Computed values

Formula, Symmetry, Case, measured, Method, Remark, Result
1T-titanium(IV) selenide, P-3m1, -, -, PBE+D3(BJ), -, N(E) within ~0.2 eV of E_F 0.314 states/eV per atom; mean Fermi speed 4.184 10⁵ m/s
MgSnAs2, R3m, -, -, GGA-PBE, -, ΔH_f -0.3 eV per atom
ordered MnS0.5Se0.5, R-3m, "neutral Se-on-S antisite defect (Se_{S}), 28 atoms per supercell", -, GGA-PBEsol, -, net spin magnetic moment per cell 0.000 μ_B; highest spin magnetic moment among all atomic sites 4.007 μ_B
ordered MoSe1.25S0.75, Cm, "sheet, 1L nanosheet", -, HSE06@PBE, doubtful, ionization potential (IP) 5.5 eV
LiAg3, Pm-3m, -, -, GGA-PBEsol, -, polarization-averaged intraband plasma energy 7.852 eV; ρ × λ (directional average) 9.480 10⁻¹⁶ Ω m²
rammelsbergite (nickel diarsenide), -, "(100) face, film 7.1 angstroms in thickness", -, MACE-MPA-0 (machine-learned potential), -, surface energy γ 1.2 J/m²
Al2Cu, -, "(100) film, thickness ~9 Å, Ir replacing the outermost Al atoms", -, GGA-PBE, -, nearest-neighbor distance averaged over all atoms 2.390 angstrom; geometric thickness (center to center of the outermost atoms) 7.108 angstrom; distance from a substituted site to the nearest host atom in the film 2.348 angstrom
Al2BAs3, P3m1, -, -, PW91, -, calculated E_g 0.4 eV
barium monosulfide (BaS), P6_3/mmc, "(11-20) face, film 6.6 angstroms in thickness", -, r²SCAN, -, nearest-neighbor distance averaged over all atoms 3.058 angstrom; distance between the top and bottom atomic planes of the slab 4.117 angstrom; shortest nearest-neighbor distance 3.008 angstrom
PbSnSe2, R-3m, "neutral Li at an interstitial site (Li_{i}), relative to the pure elements, supercell of 28 atoms", -, MACE-MPA-0 (machine-learned potential), -, E_f -0.7 eV
MoSSe, P-3m1, "sheet, 4-layer-thick film", -, PBE+D3(BJ), -, nearest-neighbor distance averaged over all atoms 2.445 angstrom; geometric thickness (center to center of the outermost atoms) 22.02 angstrom; mean interlayer spacing ⟨d⟩ 6.276 angstrom
Co2NiSi6, P-3m1, "(10-10) face, film 9.8 angstroms in thickness", -, PET-MAD-S 1.6 (machine-learned potential), -, surface energy γ 2.0 J/m²
barium carbonate (BaCO3), Pnma, "(001) face, film 8.9 angstroms in thickness", -, DFT-LDA, -, nearest-neighbor distance averaged over all atoms 1.557 angstrom; distance between the top and bottom atomic planes of the slab 7.253 angstrom; shortest nearest-neighbor distance 1.277 angstrom
m-hafnium(IV) oxide, -, "(001) face, film 10.3 angstroms in thickness", -, PET-OMAD-S (machine-learned potential), -, surface energy γ 1.6 J/m²
manganese monoselenide (MnSe), C2/m, "neutral Se interstitial (Se_{i}), +2% biaxial (11-20) strain, 36-atom supercell, Se-rich conditions", -, PET-OMat-S (machine-learned potential), -, E_f 1.9 eV
manganese diselenide (MnSe2), Pa-3, "neutral vacancy on the Mn sublattice (V_{Mn}), 24 atoms per supercell", -, GGA-PBEsol, not the ground state, average nearest-neighbor outward relaxation at the defect site 0.066 angstrom; max. displacement of host atoms 0.070 angstrom
HfNi2Si2, I4/mmm, "(100) face, film 5.6 angstroms in thickness", -, GGA-PBEsol, -, surface energy γ 2.5 J/m²
molybdenum monophosphide (MoP), -, "(11-20) film, thickness ~10 Å, C replacing the outermost P atoms", -, GGA-PBE, -, N(E) within ~0.2 eV of E_F 0.666 states/eV per atom
SnGeSSe, -, sheet, -, GGA-PBEsol, -, nearest-neighbor distance averaged over all atoms 2.520 angstrom; geometric thickness (center to center of the outermost atoms) 2.886 angstrom; lattice parameter a 5.755 angstrom; b lattice parameter 8.981 angstrom; mean Sn–neighbor distance (3 nearest neighbors) 2.729 angstrom; mean Ge–neighbor distance (3 nearest neighbors) 2.556 angstrom
diiron trioxide (Fe2O3), R-3c, "(0001) face, film 4.4 angstroms in thickness", -, GGA-PBEsol, doubtful, nearest-neighbor distance averaged over all atoms 1.781 angstrom; distance between the top and bottom atomic planes of the slab 3.157 angstrom; shortest nearest-neighbor distance 1.758 angstrom
Al4HfTiO10, Amm2, "substitutional N on the O site (N_{O}) (next to 2 Al and 2 Hf), 5% N substitution", -, r²SCAN, -, calculated max. energy gap near E_F 2.405 eV; calculated energy of the lowest unoccupied state relative to the highest occupied state 0.774 eV
B4 magnesium monoxide, -, "(10-10) face, film 14.3 angstroms in thickness", bulk MgO (Fm-3m): band gap = 7.8 eV, HSE, -, calculated E_g^dir 4.509 eV
Ge2SbAuTe5, P3m1, -, -, r²SCAN, -, calculated E_g 0.0 eV
Si3Sn2Ge, Cm, -, -, r²SCAN, -, calculated E_g 0.4 eV
Bi2FeAlO6, R3, "substitutional Pb on the Bi site (Pb_{Bi}) (site 2 of 2), 1/6 substitution", -, TPSS, doubtful: it includes the strain energy of another functional's geometry, substitution energy 0.9 eV
ordered HgSe0.5Te0.5, P3m1, "substitutional Al on the Hg site (Al_{Hg}) (next to 3 Se and 1 Te), 1/18 substitution", -, PET-OMat-S (machine-learned potential), -, substitution energy -1.0 eV
In3Ga2As3Sb2, R3m, -, -, r²SCAN, -, atomic volume 29 A^3/atom
ordered AlP0.75As0.25, Cm, "neutral vacancy on the Al sublattice (V_{Al}) (site 2 of 4), 32 atoms per supercell", -, GGA-PBEsol, "doubtful: the moment doesn't fit the electron count, so bands are partly filled on this k-mesh", calculated max. energy gap near E_F 1.192 eV; calculated energy of the lowest unoccupied state relative to the highest occupied state 0.000 eV
rock-salt ScSb, Fm-3m, -, -, GGA-PBEsol, -, N(E) within ~0.4 eV of E_F 0.211 states/eV per atom
rock-salt sodium bromide, -, "(110) face, film 4.2 angstroms in thickness", NaBr (Fm-3m): electron affinity = 0.4 eV (experimental parameter quoted from the review by Poole et al.), GGA-PBE, -, CBM depth below vacuum 2.3 eV
Nb4CN, P2_1/m, "(010) face, film 4.7 angstroms in thickness", -, PET-OMAD-S (machine-learned potential), -, surface energy γ 2.8 J/m²
geikielite (MgTiO3), R-3, -, band gap = 3.7 eV (298 K), HSEsol, -, calculated max. energy gap near E_F 5.199 eV; calculated energy of the lowest unoccupied state relative to the highest occupied state 5.199 eV